When PdSe2 [Fd-3m] is calculated with HSE12, the calculated electronic band gap is 0.55 eV. Measurements on PdSe2 (orthorhombic, Pbca) find a band gap of 0.4 eV (polycrystal, thermal gap, p-type). When MgZn4Se2Te3 [R3m] (-2% uniaxial strain along [11-20]) is calculated with MACE-MPA-0 (machine-learned potential), the ΔE vs. the undeformed cell is 1.920 meV per atom and the uniaxial stress (+ tensile, − compressive) is -1.093 GPa. When PbTiTeO6 [P-6c2] is calculated with DFT-PBEsol, the compression modulus is 102 GPa. We ran SevenNet-l3i5 (machine-learned potential) on Sr2Ta2O7 [Cmc21] (+0.75% uniaxial strain along [010]) and found that its ΔE vs. the undeformed cell is 0.335 meV per atom and its uniaxial stress (+ tensile, − compressive) is 1.111 GPa. When KHCl2 [P2_1/m] is calculated with BEEF-vdW, the cell volume per atom is 28.5 Å3/atom. When calcium difluoride [P6_3/mmc] (at 4 GPa) is calculated with DFT-HSE06, the cell volume per atom is 11.7 Å3/atom. As measured, CaF2 (Fm-3m) at ambient pressure has a volume of 13.50 Å³/atom (100 K, diffraction). When InGa3B4Se8 [P3m1] is calculated with rev-vdW-DF2, the cell volume per atom is 20.6 Å3/atom. When the tungsten cobalt nickel silicide WCo4NiSi9 [R3m] is calculated with DFT-HSE06 (remark: doubtful: it includes the strain energy of another functional's geometry), the formation energy from the elements is -0.26 eV/atom. When the Zr-Pt-Pb compound ZrPtPb [F-43m] is calculated with DD-RSH-CAM, the calculated direct gap E_g,dir is 1.654 eV. When Li6TaBiO8 [Fmm2] (-3% uniaxial strain along [010]) is calculated with r²SCAN+SOC, the ΔE vs. the undeformed cell is 4.216 meV per atom and the uniaxial stress (+ tensile, − compressive) is -4.763 GPa. When tetragonal tungsten monoboride (at 10 GPa) is calculated with DFT-HSE06, the calculated electronic band gap is 0.00 eV. When WB (I41/amd) at ambient pressure is measured, the band gap is 0 eV (a metal, no gap). When the rubidium praseodymium selenide RbPrSe2 [R-3m] (at 2 GPa) is calculated with DFT-PBEsol, the magnetic moment per atom is 0.50 μB/atom.